Ti4O5 (No. 87), -1% (001) biaxial strain by GGA-PBEsol => volume 9.7 Å^3/atom
InGa5Sb3As3 (No. 25) by GGA-PBEsol => volume 26.4 Å^3/atom
V2MoO6 (No. 162) by GGA-PBEsol => volume 10.0 Å^3/atom
TaW5 (C2/m) by r²SCAN => volume 16.2 Å^3/atom
Zr3PdNi3As4 (No. 6) by r²SCAN => volume 16.6 Å^3/atom
Mg3CdN2O (No. 123) by HSE => volume 11.8 Å^3/atom
ordered Ta0.5Nb0.5SiP (No. 6) by GGA-PBEsol (remark: doubtful: the cell's symmetry or starting geometry may have kept it from a lower structure) => volume 16.2 Å^3/atom
Pb5ZnSe6 (C2/m), +2% uniaxial strain along [001] by r²SCAN => volume 28.4 Å^3/atom
tantalum(V) oxide (Ta2O5) (No. 139) by r²SCAN+rVV10 => volume 14.1 Å^3/atom; vs measured: Ta2O5 (Pmmm): volume = 12.73 Å³/atom (diffraction)
Ti3Co5 (No. 123) by r²SCAN => volume 12.8 Å^3/atom
BAl6N6Sb (No. 160) by MACE-MPA-0 (machine-learned potential) => volume 11.7 Å^3/atom
BaCu4Se3 (No. 63), +3% (100) biaxial strain by GGA-PBEsol => volume 20.1 Å^3/atom